First-principles data

B1 PbS; DFT-LDA; cell volume per atom 25.1 Å^3/atom; vs experimental value: volume = 25.86 Å³/atom (120 K, diffraction)
CdZnS<sub>2</sub> (P-4m2, tetragonal); PET-OMAD-S (machine-learned potential); cell volume per atom 21.8 Å^3/atom
AlB<sub>2</sub>N<sub>3</sub> (I-4m2, tetragonal), under biaxial strain of -1.6% in the (001) plane; DFT (PBEsol); cell volume per atom 7.1 Å^3/atom
Li<sub>2</sub>CaGeO<sub>4</sub> (I-42m, tetragonal); DFT (PBE); cell volume per atom 11.4 Å^3/atom; vs experimental value: volume = 10.89 Å³/atom (diffraction)
B2 IrAl, under 8 GPa; AM05; cell volume per atom 12.9 Å^3/atom
hexagonal-diamond Ge (P63/mmc); DFT (PBEsol); cell volume per atom 22.8 Å^3/atom; vs experimental value: Ge (Fd-3m): volume = 22.64 Å³/atom (298 K, diffraction)
2H-AlN, under biaxial strain of -1% in the (0001) plane; r2SCAN meta-GGA; cell volume per atom 10.2 Å^3/atom; vs experimental value: unstrained AlN (P63mc): volume = 10.43 Å³/atom (diffraction)
LiBC (P6<sub>3</sub>/mmc, hexagonal), uniaxially strained by +1% along [1-100]; DFT (PBEsol); cell volume per atom 7.6 Å^3/atom
hexagonal diamond Si; DFT-LDA; cell volume per atom 19.9 Å^3/atom; vs experimental value: Si (Fd-3m): volume = 20.02 Å³/atom (298 K, diffraction)
zinc blende AlAs (F-43m, cubic), under 2 GPa; MACE-MPA-0 (machine-learned potential); cell volume per atom 22.9 Å^3/atom; vs experimental value: AlAs (F-43m) at ambient pressure: volume = 22.67 Å³/atom (diffraction)
face-centered cubic Ti; DFT (PBE); cell volume per atom 17.4 Å^3/atom; vs experimental value: Ti (P63/mmc): volume = 17.64 Å³/atom (diffraction)
MgZnO2 (P3m1); DFT (PBEsol); cell volume per atom 11.8 Å^3/atom
tetragonal SrMoO<sub>4</sub>; DFT-LDA; cell volume per atom 13.7 Å^3/atom; vs experimental value: volume = 14.55 Å³/atom (diffraction)
Ge3Si (P-4m2), +4.5% uniaxial strain along [001]; DFT (PBEsol); cell volume per atom 22.5 Å^3/atom
rock salt LiH; TPSS; cell volume per atom 7.5 Å^3/atom; vs experimental value: volume = 8.16 Å³/atom (diffraction)
GaAlNP (Pmm2, orthorhombic); optB88-vdW; cell volume per atom 15.5 Å^3/atom
zinc blende BeS; DFT (PBE); cell volume per atom 14.5 Å^3/atom
AgMo (Cmme, orthorhombic); EAM (force field); cell volume per atom 16.8 Å^3/atom
body-centered tetragonal In, under biaxial strain of +0.5% in the (001) plane; AM05; cell volume per atom 26.1 Å^3/atom; vs experimental value: unstrained In (I4/mmm): volume = 26.02 Å³/atom (diffraction)
CdZn<sub>3</sub>S<sub>4</sub> (Cm, monoclinic); DFT (PBEsol); cell volume per atom 20.6 Å^3/atom
InAl<sub>3</sub>As<sub>4</sub> (R3m, rhombohedral); GFN1-xTB (tight binding); cell volume per atom 22.7 Å^3/atom
LaIr<sub>2</sub> (Fd-3m, cubic); PET-OMAD-S (machine-learned potential); cell volume per atom 18.7 Å^3/atom; vs experimental value: volume = 18.92 Å³/atom (diffraction)
zinc blende GaAs; DFT (PBEsol); cell volume per atom 22.7 Å^3/atom; vs experimental value: volume = 22.59 Å³/atom (diffraction)
α-Al, under biaxial strain of -1% in the (110) plane; r2SCAN meta-GGA (remark: doubtful: the k-mesh, or the interpolation on it, may be too coarse); cell volume per atom 15.8 Å^3/atom; vs experimental value: unstrained Al (Fm-3m): volume = 16.60 Å³/atom (diffraction)